Computed values

Crystal, Symmetry, Method, Remark, Incompressibility [GPa], experiment
ZrGeO4, I41/amd, GGA-PBEsol, -, 205, ZrGeO4 (I41/a): bulk modulus = 238 GPa (high-pressure angle-dispersive powder X-ray diffraction)
NaCaLuH6, P-6, GGA-PBEsol, -, 53, -
BaSr2Sb2, P-3m1, GGA-PBEsol, doubtful: it relaxed to a cell whose proportions differ from the given one's by over 8%, 29, -
Cd4MgS5, I-4m2, GGA-PBEsol, -, 60, -
In3GaAs3Sb, R3m, GGA-PBEsol, -, 54, -
Co3IrSb4Te4, "R3, no. 146", SevenNet-0 (machine-learned potential), -, 105, -
Y2Ga, I4/mcm, GGA-PBEsol, -, 59, -
Sn3Ge8Pb, "P3m1, no. 156", GFN1-xTB (tight binding), -, 62, -
Ca2CdSe3, Immm, LDA, -, 51, -
PdAu2In4, "R-3m, no. 166", PET-OMat-S (machine-learned potential), -, 62, -
SrPb2SnO, "P4/mmm, no. 123", LDA, -, 61, -
Au2CdSiTe4, "I-42m, no. 121", GGA-PBEsol, -, 55, -
NaSc2BiO6, "R3, no. 146", MACE-MPA-0 (machine-learned potential), -, 118, -
PdNi2AgSn2, Cmmm, HSE, -, 113, -
Sr3Ag2Zn2P4, "P-3m1, no. 164", PET-OMat-S (machine-learned potential), -, 58, -
TiPt2S2Se4, "P3m1, no. 156", HSE06+D3(BJ), -, 59, -